Simulation summary

orthorhombic Y3Co5 (Cmcm, no. 63) by DFT (PBE) → density 6.92 g cm⁻³, formation energy ΔEcp relative to the most competing phases 34 meV atom⁻¹, cohesive energy per atom 4.87 eV per atom, DOS at EF 1.02 per eV per atom
YH2BO4 (Fdd2) by HSE06 hybrid DFT → theoretical VBM–CBM gap 6.81 eV
BaCu3V2O8(OH)2 (C2/m) by r2SCAN meta-GGA → density 4.69 g cm⁻³, formation energy ΔEcp relative to the most competing phases -5 meV atom⁻¹, cohesive energy per atom 4.98 eV per atom [expt.: BaCu3V2O8(OH)2 (vesignieite): density = 4.604 g/cm³ (single crystal, observed specific gravity)]
cubic Li2BiFe3O8 (P4332, no. 212), compare: mixture by DFT-LDA → V0 (LDA) 9.98 Å³ per atom, E_f (LDA) -1.668 eV per atom, largest magnetic moment on any atom from DFT-LDA 1.11 μB
LaPt (Cmcm) by r2SCAN meta-GGA → theoretical VBM–CBM gap 0.00 eV [expt.: band gap = 0 eV (a metal, no gap)]
orthorhombic Cs4EuBeTe4 (I222, no. 23) by DFT (PBE) → largest atomic magnetic moment 6.85 μB, magnetic polarization J 0.17 T, energy gain of the FM state over the most stable alternative spin configuration 0.0 meV per magnetic atom
monoclinic ordered Hf0.5Zr0.5O2 (P21/m, no. 11) by r2SCAN meta-GGA → cell volume per atom 10.0 Å³ per atom
Y11Sc2Ni6 (Cm) by r2SCAN meta-GGA → cell volume per atom 24.6 Å³ per atom
monoclinic Ni2Mn3O8 (C2/m, no. 12), transition: Curie by r2SCAN fit to orders, Monte Carlo → Curie temperature TC by total-energy mapping 296 K
tetragonal BaSO4 (barium sulphate) (I-42m, no. 121) by DFT (PBE) → cell volume per atom 17.2 Å³ per atom [expt.: BaSO4 (Pnma): volume = 14.45 Å³/atom (diffraction)]
CsHSO4 (P1) by DFT (PBEsol) → density 3.36 g cm⁻³ [expt.: CsHSO4 (P21/c): density = 3.352 g/cm³ (289 K)]
monoclinic Na2CaPbO4 (C2/m, no. 12) by r2SCAN meta-GGA → first-step weight loss due to O2 release 4.5 %
rhombohedral TiNbO2 (R-3m, no. 166) by DFT (PBE) → K0 224 GPa
orthorhombic Ca3Cu3Si4 (Cmcm, no. 63) by the learned potential PET-MAD (at r2SCAN's structures) → formation energy calculated with a machine-learned force field (MLFF) -0.470 eV per atom, energy above the mixture or the other candidate (machine-learning potential) 3 meV atom⁻¹, pressure predicted by a machine-learning interatomic potential for the DFT-relaxed cell 0.1 GPa
monoclinic ReF4 (rhenium(IV) fluoride) (C2/m, no. 12) by r2SCAN meta-GGA → formation energy per atom -2.16 eV per atom
monoclinic La2NiRuO6 (P21/c, no. 14) by r2SCAN meta-GGA → degree of spin polarisation of a current flowing in the best direction 0.0 %, largest altermagnetic band splitting 0.00 eV, average altermagnetic spin splitting 0.000 eV, energy gain of the most stable altermagnetic configuration over the lowest non-altermagnetic one -5.8 meV per magnetic atom
orthorhombic Sr2Pt2Hg (Immm, no. 71) by r2SCAN meta-GGA → cell volume per atom 24.9 Å³ per atom
orthorhombic ScNbO3 (Imm2, no. 44) by r2SCAN meta-GGA → cell volume per atom 11.8 Å³ per atom
monoclinic NaLaZnWO6 (C2/m, no. 12) by r2SCAN meta-GGA → formation energy per atom -2.60 eV per atom
Li2MnSeS (I212121) by a study of an altermagnet's splitting in HSE06 (with r2SCAN's k-mesh correction) (remark: from a coarse k-mesh) → mean altermagnetic spin-splitting energy calculated with the HSE06 hybrid functional 0.068 eV
hexagonal TlLuS2 (P63/mmc, no. 194) by HSE06 hybrid DFT → cell volume per atom 25.3 Å³ per atom
monoclinic Pt5Cu4Sb (C2/m, no. 12) by r2SCAN meta-GGA → formation energy per atom -0.23 eV per atom
rhombohedral Sr2InTaO6 (R32, no. 155) by r2SCAN meta-GGA → density 6.96 g cm⁻³, formation energy ΔEcp relative to the most competing phases 38 meV atom⁻¹, cohesive energy per atom 6.04 eV per atom
rhombohedral CaY3H4 (R-3m, no. 166) by DFT (PBE) → net magnetic moment μ 0.07 μB per atom
monoclinic Ge3VO7(OH) (Pm, no. 6) by r2SCAN meta-GGA → cell volume per atom 9.0 Å³ per atom
rhombohedral Ac2CuFeO6 (R-3, no. 148) by r2SCAN meta-GGA → formation energy per atom -2.56 eV per atom
orthorhombic U2RuOs2 (Cmcm, no. 63) by the learned potential PET-OMATPES, at its own relaxed structure and not DFT's → MLIP-relaxed volume 17.01 Å³ per atom, ML-potential energy of formation for structures optimised with the same potential -0.094 eV per atom, ML-potential decomposition energy (negative if stable, all structures relaxed with the same potential) 155 meV atom⁻¹
hexagonal YNb4Fe6Be2 (P6/mmm, no. 191) by r2SCAN meta-GGA → formation energy per atom -0.04 eV per atom
TaPt3 (Pm-3m) by DFT (PBE) → formation energy per atom -0.54 eV per atom
rhombohedral BiMnSe2Br (R3m, no. 160) by r2SCAN+rVV10 → formation energy per atom -0.75 eV per atom
orthorhombic CsP (P212121, no. 19) by r2SCAN+rVV10 → density 4.00 g cm⁻³, formation energy ΔEcp relative to the most competing phases 14 meV atom⁻¹, cohesive energy per atom 2.74 eV per atom
Ca5Ir2Ge (I4/mcm) by r2SCAN meta-GGA → net magnetic moment μ 0.02 μB per atom